sX-LDA run on SnPb₃O₈ (space group Pm) finished: computed E_gap = 0.58 eV
DFT (r2SCAN) run on PtSe₂ (space group Pnma) finished: computed E_gap = 0.00 eV [expt.: PtSe2 (1T, P-3m1): band gap = 0.62 eV (film, bilayer, scanning tunneling spectroscopy)]
HSEsol+SOC run on AgBiOSe (space group P4/nmm), (101) facet, 7.3 Å film finished: computed E_gap = 0.82 eV [expt.: bulk AgBiOSe (P4/nmm): band gap = 0.95 eV (powder, diffuse reflectance)]
hybrid DFT (HSE06) run on Pb₂SnS₂Te (space group P3̄m1), (101̄0) facet, 11.1 Å film (remark: doubtful: the cell's symmetry or starting geometry may have kept it from a lower structure) finished: computed E_gap = 1.26 eV
hybrid DFT (HSE06) run on Nb₃N₂ (space group R3̄c), (101̄1) facet, 8.7 Å film finished: computed E_gap = 0.00 eV
PBEsol+DMFT run on MgFe₄Rh₅ (space group P4/mmm), (110) facet, 4.2 Å film finished: computed E_gap = 0.00 eV
DFT (r2SCAN) run on La3As2S (space group Immm), (100) surface, 8.5 Å film finished: computed E_gap = 0.00 eV
r²SCAN+rVV10 run on Na₂H₆PtO₆ (space group P3̄) finished: computed E_gap = 3.05 eV
DFT (LDA) run on Nb₄W₂SiGe₃ (space group Amm2) finished: computed E_gap = 0.00 eV
DFT (r2SCAN) run on Sc₃Zr (space group P6̄m2), (112̄0) facet, 4.9 Å film finished: computed E_gap = 0.00 eV
M06-2X run on Sr₃In₂As₄ (space group C2/m) finished: computed E_gap = 2.94 eV
HSE06+D3(BJ) run on Sn2O3 (space group C2/m) finished: computed E_gap = 2.04 eV
HISS run on V₂RhPt₃ (space group Pmm2) finished: computed E_gap = 0.00 eV
vdW-DF-cx run on CsIBr₂ (space group R3̄m) finished: computed E_gap = 1.85 eV
HSEsol run on Al₃B₅N₅P₃ (space group Cm), two-dimensional (2D) nanosheet, 1 layer finished: computed E_gap = 1.57 eV
HSEsol run on Ba2SeTe (space group Pmmn), (100) surface, 11.9 Å film finished: computed E_gap = 2.10 eV